Calculated properties

Crystal  Space group  Case  Method  Cell volume per atom [A^3/atom]  measured
Ca2Ge  Fm-3m  +3% biaxial strain in the (001) plane  GGA-PBE  32.8  unstrained Ca2Ge (P63mc): volume = 31.39 Å³/atom (diffraction)
CoMoSi4  R-3m, rhombohedral  -  GGA-PBE  14.3  -
NiPt3GeSi3  Pm, monoclinic  +1% axial strain in the [001] direction  GGA-PBEsol  14.5  -
HgAgNaO2  I4mm, tetragonal  under 5 GPa  MACE-MPA-0 (machine-learned potential)  15.2  -
Sn4Pb2S3Se3  Pm, monoclinic  -0.5% axial strain in the [001] direction  rSCAN  27.2  -
barium manganese arsenide  I4/mmm, tetragonal  ISPIN = 1  GGA-PBE  20.0  -
AlGa3O6  R3, rhombohedral  -0.8% biaxial strain parallel to (0001)  GGA-PBEsol  9.3  -
Al8Co3Ru5  Pmmm, orthorhombic  -  GGA-PBEsol  12.5  -